crystal, symmetry, system, functional, result, experiment
Zr3HfSe8, P1, -, DFT-HSE06, computed VBM–CBM gap 0.92 eV, -
HfNiSi, F-43m, -, MACE-MPA-0 (machine-learned potential), V/N 16.0 Å³ per atom, -
WGa3Al3O12, R3, -, PET-MAD-S 1.6+D3(BJ) (machine-learned potential), bulk modulus B 228 GPa, -
GeBi3SbS7, P3m1, -, rev-vdW-DF2, computed VBM–CBM gap 0.48 eV, -
Ni2Fe, Cmmm, -, DFT-PBEsol, N(E) within ~0.4 eV of EF 0.905 states/eV per atom; spin polarization P close to the Fermi level -58.01 %; largest local spin magnetic moment μ_spin 2.770 μB, -
SnSiO4, C2, uniaxially strained by +1.5% along [010], DFT-PBE, ΔE vs. the undeformed cell 0.465 meV/atom; σ_uniaxial (tensile > 0) 0.755 GPa, -
Nb3TaC4, C2/m, P = 4.5 GPa, PW91, N(E) within ~0.2 eV of EF 0.361 states/eV per atom, -
BiNaO2, R-3m, -, DFT (LDA), reciprocal of the direction-averaged inverse hole effective mass 2.563 m_e, -
RbO3Cl, R3m, -, DFT-r2SCAN, single-crystal elastic constant C33 21.59 GPa; single-crystal elastic constant C44 13.15 GPa; Voigt-Reuss-Hill Poisson ratio ν_VRH 0.261; longitudinal wave velocity of the polycrystalline aggregate 3.310 km s⁻¹; shear sound speed (polycrystalline) 1.882 km s⁻¹; elastic Debye temperature θD 240.7 K, -
NiPtCo2, Cmmm, -, EAM (force field), VRH shear modulus G 60.52 GPa; VRH-averaged elastic modulus E 164.6 GPa; Voigt-Reuss-Hill Poisson ratio ν_VRH 0.360; longitudinal wave velocity of the polycrystalline aggregate 4.586 km s⁻¹; shear sound speed (polycrystalline) 2.147 km s⁻¹; elastic Debye temperature θD 316.5 K, -
Sr4GeSeTe4, R3m, -, PW91, V/N 34.4 Å³ per atom, -
calcium hexaboride, Pm-3m, -, DFT-PBE, V/N 10.2 Å³ per atom, volume 10.17 Å³/atom (diffraction)